zinc selenide (P3m1), (0001)-plane biaxial strain: +2% / Stillinger-Weber (force field) / volume: 23.3 Å³/atom; vs lab value: unstrained ZnSe (F-43m): volume = 22.55 Å³/atom (diffraction)
wurtzite CdSe (P63mc), +1.5% uniaxial strain along [11-20] / LDA / volume: 27.7 Å³/atom; vs lab value: unstrained CdSe (P63mc): volume = 28.05 Å³/atom (diffraction)
Ti2Ta2GeSi (P4mm) / PBEsol / volume: 15.5 Å³/atom
Zn2HgCdS4 (Cm), +1.5% axial strain in the [010] direction / MACE-MPA-0+D3(BJ) (machine-learned potential) / volume: 22.5 Å³/atom
SnPtMgLi (F-43m) / LDA / volume: 16.0 Å³/atom; vs lab value: volume = 16.36 Å³/atom (diffraction)
Na2KP (Pmmn) / rMS-RPBEl / volume: 30.1 Å³/atom
Pb4MgTe4Se (C2/m) / LDA / volume: 29.8 Å³/atom
NiFe2Re (P4/mmm), pressure: 2.5 GPa / MACE-MPA-0 (machine-learned potential) (remark: doubtful: it relaxed to a cell whose proportions differ from the given one's by over 8%) / volume: 11.7 Å³/atom